| Formula | Symmetry | System | experiment | Theory | Result |
|---|---|---|---|---|---|
| fcc palladium | - | - | bulk modulus 190 GPa (298 K) | DFT (r2SCAN) | B0 188 GPa |
| Ca2Cl3Br | P-6m2 | - | - | DFT (PBEsol) | ε(0) 8.7 |
| MgCdHgSe3 | P3m1 | - | - | PET-MAD-S 1.6 (machine-learned potential) | volume 28.3 Å³ per atom |
| SrZn2Ge2 | I4/mmm | +1% uniaxial strain along [100] | - | DFT (r2SCAN) | volume 20.4 Å³ per atom |
| ordered Mg0.5Zn0.5O | P-6m2 | - | - | DFT (PBE) | volume 11.6 Å³ per atom |
| InGa2AlAs4 | Cm | -0.75% uniaxial strain along [001] | - | DFT (PBE) | hole eff. mass (directional harmonic avg.) 0.110 m_e |
| BeZnS2 | R3m | +1% isotropic strain within the (0001) plane | - | DFT (LDA) | electron band mass 0.40 m_e |
| CaCdCo4O8 | F-43m | P = 5 GPa | - | DFT (PBE) | volume 10.5 Å³ per atom |
| Ga2Al3P3As2 | R3m | +1.5% strain applied along the [0001] axis | - | MACE-MPA-0 (machine-learned potential) | volume 22.0 Å³ per atom |
| TaTe4 | P4/mcc | - | TaTe4 (P4cc): volume 28.89 Å³/atom (diffraction) | SCAN | volume 29.7 Å³ per atom |
| H3OBr | - | sheet | - | hybrid DFT (HSE06) | IP 8.32 eV |
| epsilon-tungsten semicarbide | - | -2.25% isotropic strain within the (0001) plane | - | PET-OMAD-S (machine-learned potential) | ΔE vs. the undeformed cell 12.79 meV/atom; average in-plane stress (tensile positive) -7.423 GPa |